Calculated properties

trigonal Co2AsO6 in P312, trigonal was studied in r2SCAN, where its largest atomic moment equals 2.89 μB, its magnetisation equals 0.70 T, its size of the spin polarisation at Fermi level equals 100 % and its lead of parallel spins over the best other order equals 5 meV per magnetic atom. Within r2SCAN, GdRuAl in Cmcm is found to have a largest atomic moment of 7.21 μB, a magnetisation of 1.41 T and a size of the spin polarisation at Fermi level of 6 %. Within r2SCAN, trigonal Ba3CaIr2O9 (barium calcium iridium oxide) in P-3m1, trigonal (remark: the magnetic order is undecided) is found to have a largest atomic moment of 0.82 μB, a magnetisation of 0.22 T, a size of the spin polarisation at Fermi level of 100 % and a lead of parallel spins over the best other order of 1 meV per magnetic atom. In the lab, BaMn2P2 (I4/mmm) shows an ordered moment of 4.2 μB (for Mn, give or take 0.1, at a low temperature). Within r2SCAN+rVV10, tetragonal BaMn2P2 (barium manganese phosphide) in I4/mmm, tetragonal is found to have a largest atomic moment of 3.66 μB, a magnetisation of 0.00 T and a lead of parallel spins over the best other order of -504 meV per magnetic atom. orthorhombic cobalt ditelluride was studied in r2SCAN+rVV10, where its largest atomic moment equals 1.15 μB, its magnetisation equals 0.18 T, its size of the spin polarisation at Fermi level equals 100 % and its lead of parallel spins over the best other order equals 73 meV per magnetic atom. PdPtBe in P4/mmm was studied in r2SCAN (remark: the magnetic order is undecided), where its largest atomic moment equals 0.19 μB, its magnetisation equals 0.03 T, its size of the spin polarisation at Fermi level equals 24 % and its lead of parallel spins over the best other order equals 0.0 meV per magnetic atom. TiNb2 in Fmmm was studied in r2SCAN, where its largest atomic moment equals 0.54 μB, its magnetisation equals 0.00 T, its size of the spin polarisation at Fermi level equals 0.0 % and its lead of parallel spins over the best other order equals -6.9 meV per magnetic atom. orthorhombic PaFeC2 (protactinium iron carbide) in Amm2, orthorhombic was studied in r2SCAN, where its largest atomic moment equals 1.14 μB, its magnetisation equals 0.00 T, its size of the spin polarisation at Fermi level equals 0.0 % and its lead of parallel spins over the best other order equals -34.7 meV per magnetic atom. hexagonal Y2HTe2 in P-6m2, hexagonal was studied in r2SCAN+rVV10, where its largest atomic moment equals 0.29 μB, its magnetisation equals 0.00 T and its lead of parallel spins over the best other order equals -29 meV per magnetic atom. orthorhombic MgMn2B4 (magnesium manganese boride) in Immm, orthorhombic was studied in r2SCAN, where its largest atomic moment equals 2.59 μB, its magnetisation equals 0.00 T, its size of the spin polarisation at Fermi level equals 0.0 % and its lead of parallel spins over the best other order equals -19 meV per magnetic atom. LaZrOS2 in Pnma was studied in r2SCAN+rVV10 (remark: the magnetic order is undecided), where its largest atomic moment equals 0.18 μB, its magnetisation equals 0.08 T and its size of the spin polarisation at Fermi level equals 10 %. Within r2SCAN+rVV10, cubic Cs2NaCeCl6 (cesium sodium cerium chloride) in Fm-3m, cubic (remark: the magnetic order is undecided) is found to have a largest atomic moment of 0.99 μB, a magnetisation of 0.04 T and a lead of parallel spins over the best other order of 0.0 meV per magnetic atom. Within r2SCAN, tetragonal MgCoGe (magnesium cobalt germanide) in P4/nmm, tetragonal (remark: the magnetic order is undecided) is found to have a largest atomic moment of 0.37 μB, a magnetisation of 0.00 T, a size of the spin polarisation at Fermi level of 0.0 % and a lead of parallel spins over the best other order of -1 meV per magnetic atom. orthorhombic CaCoO3 (calcium cobalt oxide) in Imma, orthorhombic was studied in r2SCAN, where its largest atomic moment equals 1.94 μB, its magnetisation equals 0.56 T, its size of the spin polarisation at Fermi level equals 39 % and its lead of parallel spins over the best other order equals 27 meV per magnetic atom. monoclinic intermetallic Lu7Y2Pd6Cu in C2/m, monoclinic was studied in r2SCAN, where its largest atomic moment equals 0.09 μB, its magnetisation equals 0.03 T, its size of the spin polarisation at Fermi level equals 9 % and its lead of parallel spins over the best other order equals 13 meV per magnetic atom. monoclinic Li3Co5O10 (lithium cobalt oxide) in C2/m, monoclinic was studied in r2SCAN+U, where its largest atomic moment equals 1.02 μB, its magnetisation equals 0.00 T and its lead of parallel spins over the best other order equals -14 meV per magnetic atom. monoclinic Y3ThIrI5 (yttrium thorium iridium iodide) in Cm, monoclinic was studied in r2SCAN+rVV10, where its largest atomic moment equals 0.09 μB, its magnetisation equals 0.03 T and its size of the spin polarisation at Fermi level equals 3 %. Within r2SCAN, orthorhombic CoZrTa3Se4 (cobalt zirconium tantalum selenide) in Pbam, orthorhombic is found to have a largest atomic moment of 0.46 μB, a magnetisation of 0.00 T, a size of the spin polarisation at Fermi level of 0.0 % and a lead of parallel spins over the best other order of -12 meV per magnetic atom. Within r2SCAN, MnRu in Pm-3m is found to have a largest atomic moment of 3.41 μB, a magnetisation of 1.37 T, a size of the spin polarisation at Fermi level of 62 % and a lead of parallel spins over the best other order of 28 meV per magnetic atom. trigonal Mg6CoGe2H6 in P-3m1, trigonal was studied in r2SCAN (remark: the magnetic order is undecided), where its largest atomic moment equals 0.55 μB, its magnetisation equals 0.05 T, its size of the spin polarisation at Fermi level equals 8 % and its lead of parallel spins over the best other order equals 3 meV per magnetic atom. monoclinic Ac2MgAuO6 (actinium magnesium gold oxide) in C2/m, monoclinic was studied in r2SCAN, where its largest atomic moment equals 0.32 μB, its magnetisation equals 0.00 T and its lead of parallel spins over the best other order equals -2.6 meV per magnetic atom. In the lab, Mn3InN (Pm-3m) shows a saturation moment per atom of 0.618 μB (perovskite, ferromagnetic, per Mn atom). cubic antiperovskite Mn3InN was studied in r2SCAN, where its largest atomic moment equals 3.29 μB, its magnetisation equals 0.59 T, its size of the spin polarisation at Fermi level equals 12 % and its lead of parallel spins over the best other order equals -99 meV per magnetic atom. Within r2SCAN, trigonal Sr2Cl (strontium chloride) in P-3m1, trigonal is found to have a largest atomic moment of 0.12 μB, a magnetisation of 0.10 T, a size of the spin polarisation at Fermi level of 67 % and a lead of parallel spins over the best other order of 125.1 meV per magnetic atom. Experimentally, Co2VSn (Fm-3m) has a saturation moment per atom of 0.302 μB (L2_1 Heusler). Within r2SCAN, full-Heusler Co2VSn is found to have a largest atomic moment of 1.20 μB, a magnetisation of 0.66 T, a size of the spin polarisation at Fermi level of 100 % and a lead of parallel spins over the best other order of 82 meV per magnetic atom. tetragonal Rh2PdH2 (rhodium palladium hydride) in I4/mmm, tetragonal was studied in r2SCAN, where its largest atomic moment equals 0.65 μB, its magnetisation equals 0.46 T, its size of the spin polarisation at Fermi level equals 55 % and its lead of parallel spins over the best other order equals 14 meV per magnetic atom. Within r2SCAN, orthorhombic Ni3Si7P10 in C222, orthorhombic is found to have a largest atomic moment of 0.47 μB, a magnetisation of 0.00 T, a size of the spin polarisation at Fermi level of 0.0 % and a lead of parallel spins over the best other order of -13 meV per magnetic atom. Within r2SCAN, trigonal ScZr3TiSi3 (scandium zirconium titanium silicide) in P-31m, trigonal (remark: the magnetic order is undecided) is found to have a largest atomic moment of 0.72 μB, a magnetisation of 0.00 T, a size of the spin polarisation at Fermi level of 0.0 % and a lead of parallel spins over the best other order of -3 meV per magnetic atom. Within r2SCAN, trigonal Fe2Si (diiron silicide) in P-3m1, trigonal is found to have a largest atomic moment of 2.83 μB, a magnetisation of 0.00 T, a size of the spin polarisation at Fermi level of 0.0 % and a lead of parallel spins over the best other order of -27 meV per magnetic atom. Within r2SCAN+U, rhombohedral LiMnF3 (lithium manganese fluoride) in R3c, rhombohedral is found to have a largest atomic moment of 4.23 μB, a magnetisation of 0.00 T and a lead of parallel spins over the best other order of -15 meV per magnetic atom. As measured, Cr2S3 (R-3) has an ordered moment of 1.82 μB (β, for Cr, 4.2 K, Cr III site). rhombohedral chromium(III) sulfide was studied in r2SCAN (remark: the magnetic order is undecided), where its largest atomic moment equals 2.65 μB, its magnetisation equals 0.00 T and its lead of parallel spins over the best other order equals -19 meV per magnetic atom. Within r2SCAN, SrOs2O6 in P-31m is found to have a largest atomic moment of 1.19 μB, a magnetisation of 0.00 T and a lead of parallel spins over the best other order of -328 meV per magnetic atom. monoclinic CrP4 (chromium tetraphosphide) in C2/c, monoclinic was studied in r2SCAN, where its largest atomic moment equals 1.54 μB, its magnetisation equals 0.00 T, its size of the spin polarisation at Fermi level equals 0.0 % and its lead of parallel spins over the best other order equals -5 meV per magnetic atom.